* K2Ga3 (I4/mmm): PET-MAD-S 1.6 (machine-learned potential) average volume per atom 27.0 Å^3/atom
* K3Au3Sb2 (R-3m): DFT-PBE average volume per atom 31.8 Å^3/atom; vs experiment: volume 29.83 Å³/atom (diffraction)